{"formula": "K₂Tl₁₀U₃O₁₅ (potassium thallium uranium oxide)", "sg": "Cm", "xc": "r2SCAN meta-GGA", "volume [Å³ per atom]": 19.7}
{"formula": "NiS2", "sg": "Fd-3m", "measured": "NiS2 (Pa-3): volume = 15.33 Å³/atom (diffraction)", "xc": "r2SCAN+rVV10", "volume [Å³ per atom]": 16.9}
{"formula": "LiYS₂ (lithium yttrium sulfide)", "sg": "P3̄m1", "xc": "r2SCAN+rVV10", "volume [Å³ per atom]": 20.5}
{"formula": "La-Ir-Ga compound LaIrGa", "sg": "P4/nmm", "xc": "r2SCAN meta-GGA", "volume [Å³ per atom]": 22.6}
{"formula": "Sc-Pd-Hg compound ScPd₂Hg", "sg": "Fm3̄m", "xc": "r2SCAN+rVV10", "volume [Å³ per atom]": 17.1}
{"formula": "zirconium silicon telluride", "sg": "P4/nmm", "measured": "volume = 21.58 Å³/atom (diffraction)", "xc": "optB88-vdW", "volume [Å³ per atom]": 22.6}
{"formula": "spinel cadmium orthosilicate", "xc": "r2SCAN meta-GGA", "volume [Å³ per atom]": 11.7}
{"formula": "Ca₃Cu₄Ge₄ (calcium copper germanide)", "sg": "Immm", "xc": "DFT (PBEsol)", "volume [Å³ per atom]": 17.6}